* Ba-Fe-Al compound BaFe2Al9 in P6/mmm, Pt substitutional on Fe, site fraction 1/4: DFT (PBEsol) energy of substitution -1.53 eV
* IrPTe in Pbca, Sn substitutional on P, site fraction 1/8: PET-MAD-S 1.6+D3(BJ) (machine-learned potential) energy of substitution 1.28 eV
* LaPd2Ga in R-3m, (11-20) surface, 13.1 Å film: rev-vdW-DF2 electronic density of states near the Fermi level (within about 0.2 eV) 0.582 states/eV per atom
* Au-Al compound Au3Al2 in Pnma, (100)-oriented surface, 6.0 Å thick film: BLYP (remark: doubtful: it includes the strain energy of another functional's geometry) surface energy per unit area 0.62 J/m^2
* WSeTe in Pmmn, As substitutional on Se, site fraction 1/8: SevenNet-0 (machine-learned potential) (remark: doubtful: it includes the strain energy of another functional's geometry) energy of substitution 0.71 eV
* niobium ruthenium phosphide NbRuP in Pnma, (001)-oriented surface, 10.7 Å thick film: DFT (PBEsol) electronic density of states near the Fermi level (within about 0.2 eV) 0.651 states/eV per atom
* Pd4In3Al in P4/mmm, (110) surface, 6.6 Å film: hybrid DFT (HSE06) computed band gap 0.00 eV
* ordered Ta0.5Nb1.5IrAl3 in P3m1: BEEF-vdW electronic density of states near the Fermi level (within about 0.4 eV) 0.561 states/eV per atom, energy relative to the composition-weighted average of Ta2IrAl3 and Nb2IrAl3 in their P63/mmc forms 1.040 meV atom⁻¹
* titanium copper antimonide TiCu2Sb in P4/mmm: DFT (PBEsol) electronic density of states near the Fermi level (within about 0.4 eV) 0.480 states/eV per atom
* Cu3Au-type Ir3Nb: DFT (r2SCAN) atomic volume 14.8 Å3/atom [observed: volume = 14.75 Å³/atom (diffraction)]
* TiPd2Zn3 in P4mm: MACE-MPA-0 (machine-learned potential) (remark: without LO-TO splitting) highest-frequency Γ mode without LO–TO splitting 214 cm⁻¹
* Pd-Hg compound PdHg in P213, (110)-oriented surface, 11.0 Å thick film: HSE12 electronic density of states near the Fermi level (within about 0.2 eV) 0.266 states/eV per atom
* nickel silver sulfide Ni6AgS8 in R-3, neutral S interstitial, pure-element reservoirs, 30-atom supercell: SOGGA (remark: doubtful: it includes the strain energy of another functional's geometry) formation enthalpy 0.79 eV
* hafnium manganese phosphide Hf6MnP2 in P-62m: MACE-MPA-0 (machine-learned potential) ΔH_f -0.71 eV/atom
* Ta-Rh-Ni-Cu compound TaRhNiCu in I-4m2: WC electronic density of states near the Fermi level (within about 0.4 eV) 0.459 states/eV per atom
* ordered Hg0.2Zn0.8S0.2Te0.8 in Imm2: MACE-MPA-0 (machine-learned potential) atomic volume 29.1 Å3/atom
* Ni5SnGe in P4/mmm, As substituting for Ge, 1 in 4: N12 energy of substitution -0.36 eV
* W-Co-Pt compound WCo2Pt in I-4m2, (100)-oriented surface, 3.7 Å thick film: DFT (r2SCAN) electronic density of states near the Fermi level (within about 0.2 eV) 0.567 states/eV per atom, spin polarisation near the Fermi level 22.12 %, maximum atom-resolved spin moment 1.944 μB
* ordered Zn0.125Cd0.875Se0.125Te0.875 in Pmm2: hybrid DFT (HSE06) computed band gap 1.35 eV
* Co-Zn-Sn compound Co2ZnSn4 in R-3m, neutral antisite Zn on the Co sublattice, pure-element reservoirs, 28-atom supercell: DFT-LDA (remark: doubtful: it includes the strain energy of another functional's geometry) formation enthalpy 0.49 eV
* Li8Be4Sn3Ge in P-43m: DFT-LDA energy relative to the composition-weighted average of Li2BeSn and Li2BeGe in their F-43m forms 6.908 meV atom⁻¹
* B4PAs2Sb (010) in Cm, 3.4 Å thick film: DFT (PBEsol) E_vac − E_CBM 4.27 eV
* Y3Ge2Si2 in C2/m: DFT (r2SCAN) electronic density of states near the Fermi level (within about 0.2 eV) 0.418 states/eV per atom
* Ba8Bi5Te in I-4, neutral C interstitial, 28-atom cell, from the pure elements: SevenNet-l3i5 (machine-learned potential) formation enthalpy 3.73 eV